{"compound": "Hf3TiS4Se4", "system": "substitutional yttrium on the hafnium site (site 2 of 3) in a sheet, site fraction 1/9", "method": "DFT (r2SCAN)", "lattice constant a [Å]": 3.675, "unit cell dimension b [Å]": 12.71, "thickness between the outermost atoms [Å]": 3.296, "⟨dNN⟩ (dopant site, 6-fold coordination) [Å]": 2.780, "relative change in area per atom [%]": 0.622}
{"compound": "gallium(III) sulfide", "space_group": "Cm", "method": "DFT-PBEsol", "lattice constant a [Å]": 15.95, "unit cell dimension b [Å]": 3.650, "c-axis lattice parameter [Å]": 8.912, "density [g/cc]": 3.325, "nearest-neighbor distance averaged over all atoms [Å]": 2.240, "angle between the a and c axes of the conventional cell [°]": 114.9, "expt.": "Ga2S3 (hexagonal): density 3.7 g/cm³"}
{"compound": "Heusler FeCo2Ge", "space_group": "Fm-3m", "method": "DFT (r2SCAN)", "lattice constant a [Å]": 5.702, "expt.": "a = 5.738 Å"}
{"compound": "Sr2MnAsO6", "space_group": "I4/m", "method": "DFT-PBEsol", "lattice constant a [Å]": 5.392, "c-axis lattice parameter [Å]": 7.716}
{"compound": "EuFe2Si2", "space_group": "I4/mmm", "system": "substitutional manganese on the iron site, site fraction 1/10", "method": "DFT-PBEsol", "lattice constant a [Å]": 3.929, "c-axis lattice parameter [Å]": 9.794, "⟨dNN⟩ (dopant site, 4-fold coordination) [Å]": 2.320, "relative change in mean atomic volume [%]": 0.485}
{"compound": "Y3Sc2In2N7", "space_group": "Imm2", "method": "DFT (r2SCAN)", "lattice constant a [Å]": 3.343, "unit cell dimension b [Å]": 4.756, "c-axis lattice parameter [Å]": 23.18}
{"compound": "L12 NbRu3", "space_group": "Pm-3m", "system": "substitutional zirconium on the niobium site, x_Zr = 11.1%", "method": "DFT (r2SCAN)", "lattice constant a [Å]": 3.879, "⟨dNN⟩ (dopant site, 12-fold coordination) [Å]": 2.789, "relative change in mean atomic volume [%]": 0.577}
{"compound": "Zn2Si2P3As", "space_group": "C2", "method": "DFT (r2SCAN)", "lattice constant a [Å]": 11.85, "unit cell dimension b [Å]": 5.424, "c-axis lattice parameter [Å]": 5.444}
{"compound": "SnGe8C", "space_group": "Cm", "system": "substitutional aluminum on the germanium site (site 4 of 8), site fraction 1/24", "method": "DFT (r2SCAN)", "lattice constant a [Å]": 6.793, "unit cell dimension b [Å]": 3.922, "c-axis lattice parameter [Å]": 16.51, "⟨dNN⟩ (dopant site, 4-fold coordination) [Å]": 2.532, "relative change in mean atomic volume [%]": -0.209}
{"compound": "YRuGa3", "space_group": "Pm-3m", "system": "substitutional zinc on the gallium site (10-fold site), site fraction 1/18", "method": "DFT (r2SCAN)", "lattice constant a [Å]": 6.387, "⟨dNN⟩ (dopant site, 10-fold coordination) [Å]": 2.796, "relative change in mean atomic volume [%]": -0.069}
{"compound": "Ti2Pt2GaSb", "space_group": "I-42d", "method": "DFT (r2SCAN)", "lattice constant a [Å]": 6.087, "c-axis lattice parameter [Å]": 12.15, "density [g/cc]": 9.995, "nearest-neighbor distance averaged over all atoms [Å]": 2.585, "shortest interatomic distance [Å]": 2.561}
{"compound": "Sc2RuCo", "space_group": "P4/mmm", "method": "DFT (r2SCAN)", "lattice constant a [Å]": 3.157, "c-axis lattice parameter [Å]": 6.267}